Computed values

Q: What does DFT (PBE) give for cubic perovskite potassium trifluoromagnesate (space group Pm-3m, No. 221) (+3.6% isotropic strain within the (001) plane)?
A: The lowest zone-center optical phonon frequency (negative if imaginary) is 120.3 cm-1, the relative permittivity εr (electronic contribution, averaged over directions) is 2.029, the directionally averaged long-wavelength refractive index is 1.425 and the Δn (ne − no) is -0.006.
Measurements on unstrained KMgF3 (Pm-3m) find an electronic permittivity of 1.85 (single crystal, infrared reflectivity at room temperature) and a refractive index of 1.404 (at 632.8 nm).

Task: estimate the DFT (PBEsol) result for B20 cobalt monosilicide (at the lattice parameters of CoGe).
Answer: lowest zone-center optical phonon frequency (negative if imaginary) 124.5 cm-1

Q: What does PET-OMat-S (machine-learned potential) give for WNbCo6 (space group P-6m2)?
A: The lowest zone-center optical phonon frequency (negative if imaginary) is 113.1 cm-1.

Task: estimate the EAM (force field) result for Mo3Ta5 (space group R32, No. 155).
Answer: lowest zone-center optical phonon frequency (negative if imaginary) 80.19 cm-1

Q: What does DFT (PBE) give for Mg2PI (space group P3m1) (on the lattice of Mg2PBr)?
A: The lowest zone-center optical phonon frequency (negative if imaginary) is 75.76 cm-1, the relative permittivity εr (electronic contribution, averaged over directions) is 6.558, the directionally averaged long-wavelength refractive index is 2.561 and the Δn (ne − no) is -0.043.

Task: estimate the PET-OMat-S+D3(BJ) (machine-learned potential) result for a 2D sheet of Ga2TeSe (uniaxial ε = +4.5% along the shortest lattice translation).
Answer: lowest zone-center optical phonon frequency (negative if imaginary) 45.01 cm-1

Task: estimate the DFT (PBEsol) result for NbGaC2 (space group P63mc, No. 186).
Answer: lowest zone-center optical phonon frequency (negative if imaginary) 81.26 cm-1

Q: What does SevenNet-0 (machine-learned potential) give for AlGaIn2S6 (space group P-6m2, No. 187)?
A: The lowest zone-center optical phonon frequency (negative if imaginary) is -66.12 cm-1.

Task: estimate the DFT (PBE) result for SiCu3 (space group Pm-3m, No. 221) (at the lattice parameters of PtCu3).
Answer: lowest zone-center optical phonon frequency (negative if imaginary) 105.6 cm-1

Task: estimate the EAM (force field) result for TiAl (space group P-6m2) (+1% biaxial strain in the (0001) plane).
Answer: lowest zone-center optical phonon frequency (negative if imaginary) 181.8 cm-1

Task: estimate the SevenNet-l3i5+D3(BJ) (machine-learned potential) result for SnAl2ZnO6 (space group P-3m1, No. 164) (+2% isotropic strain within the (0001) plane).
Answer: lowest zone-center optical phonon frequency (negative if imaginary) 70.71 cm-1

Q: What does DFT (PBE) give for HgKCl3 (space group Pm-3m, No. 221)?
A: The lowest zone-center optical phonon frequency (negative if imaginary) is -42.28 cm-1.

Q: What does MACE-MPA-0 (machine-learned potential) give for Co6SnGeSi (space group P-6)?
A: The lowest zone-center optical phonon frequency (negative if imaginary) is 74.40 cm-1.

Q: What does PET-OMat-S (machine-learned potential) give for GeSn2N4 (space group Pm, No. 6)?
A: The lowest zone-center optical phonon frequency (negative if imaginary) is -133.3 cm-1.

Task: estimate the DFT (PBEsol) result for MoWO6 (space group P4mm, No. 99).
Answer: lowest zone-center optical phonon frequency (negative if imaginary) -202.1 cm-1

Q: What does PET-OMAD-S (machine-learned potential) give for In2PAs (space group P-4m2, No. 115) ([001] axis strained uniaxially by +1.5%)?
A: The lowest zone-center optical phonon frequency (negative if imaginary) is 59.44 cm-1.

Q: What does DFT (PBE) give for hexagonal close-packed elemental rhodium (+2.4% [11-20] uniaxial strain, lateral dimensions fixed)?
A: The lowest zone-center optical phonon frequency (negative if imaginary) is 142.9 cm-1.

Q: What does DFT (PBEsol) give for ZnGeN2 (space group R-3m) (+1% biaxial strain in the (10-10) plane)?
A: The lowest zone-center optical phonon frequency (negative if imaginary) is 57.53 cm-1.

Q: What does EAM (force field) give for B11 AgZr (remark: doubtful: it relaxed to a cell whose proportions differ from the given one's by over 8%)?
A: The lowest zone-center optical phonon frequency (negative if imaginary) is 116.4 cm-1.

Task: estimate the DFT (PBE) result for Al6NbTi (space group Cmmm, No. 65) ([100] axis strained uniaxially by -1.5%).
Answer: lowest zone-center optical phonon frequency (negative if imaginary) 155.9 cm-1

Task: estimate the DFT (PBE) result for a 2D sheet of MoSSe.
Answer: lowest zone-center optical phonon frequency (negative if imaginary) 200.0 cm-1

Q: What does r2SCAN meta-GGA give for SnPdTh (space group F-43m, No. 216)?
A: The lowest zone-center optical phonon frequency (negative if imaginary) is 126.5 cm-1.

Task: estimate the DFT (PBE) result for tetragonal trizinc diphosphide.
Answer: lowest zone-center optical phonon frequency (negative if imaginary) 14.88 cm-1

Task: estimate the PET-OMat-S+D3(BJ) (machine-learned potential) result for trigonal tellurium (+1.5% isotropic strain within the (0001) plane).
Answer: lowest zone-center optical phonon frequency (negative if imaginary) 81.58 cm-1